HSE predicts that Sb substituting for Si (site 5 of 6) in Sn$_{2}$Ge$_{2}$Si$_{3}$ (P1) (1/12 substitution) has a computed largest eigenvalue gap in the neighborhood of the Fermi level of 0.515 eV and a computed E$_{LUMO}$ − E$_{HOMO}$ of 0.000 eV. HISS+SOC gives a (110) thin film of Cs$_{2}$RbScF$_{6}$ (around 13 Å in thickness, indices relative to the ordered structure's axes) an electron affinity of 1.17 eV. GGA-PBEsol predicts that Sr$_{2}$Pd$_{2}$Si$_{3}$Ge$_{3}$ (C2) has a formation energy per atom of -0.60 eV atom⁻¹. r²SCAN gives CoPd$_{4}$Al$_{5}$ (P4/mmm) a magnetic moment of 0.09 Bohr magnetons per atom. r²SCAN predicts that Sr substituting for Ba in barium silicide (R-3m) (1/8 substitution) has a cell length a of 4.017 angstrom, a cell parameter along the c axis of 33.75 angstrom, an average bond length at the dopant site (16 nearest neighbors) of 3.678 angstrom and a change in cell volume per atom of -0.895 %. r2SCANh gives a neutral native O interstitial in Sr$_{2}$CrNbO$_{6}$ (C2/m) (periodic cell with 30 atoms) (remark: not the ground state) a computed largest eigenvalue gap in the neighborhood of the Fermi level of 2.802 eV, a computed E$_{LUMO}$ − E$_{HOMO}$ of 2.802 eV, a cell spin magnetic moment of 9 Bohr magnetons and a maximum atom-resolved spin moment of 2.518 Bohr magnetons. When undoped Sr2CrNbO6 (Fm-3m) is measured, the band gap is 2.36 eV (diffuse reflectance). r²SCAN gives Cr$_{5}$NiS$_{8}$ (P-1) (remark: not the ground state) a magnetic moment of 1.20 Bohr magnetons per atom. GGA-PBEsol gives Zr substituting for vanadium in L12 VCo$_{3}$ (1/8 substitution) a DOS within ~0.4 eV of E$_{F}$ of 1.084 states/eV per atom. r²SCAN gives a neutral vacant N site in beta-Mn-type Mo$_{3}$Co$_{2}$N (24-atom cell, μ$_{i}$ = μ$_{i}$(pure element)) a formation energy E$_{f}$ of 2.03 eV. vdW-DF3-opt1 predicts that a two-dimensional (2D) nanosheet of NbSe$_{2}$Cl$_{2}$ (P-1) (1-layer slab) has an electron affinity of 4.25 eV. HSE gives the (110) face of lithium chloride (P4$_{2}$/mnm) (11.6 Å slab) a VBM depth below vacuum of 6.81 eV. GGA-PBEsol gives Ge$_{2}$Si$_{5}$C (P3m1) a DOS within ~0.4 eV of E$_{F}$ of 0.101 states/eV per atom.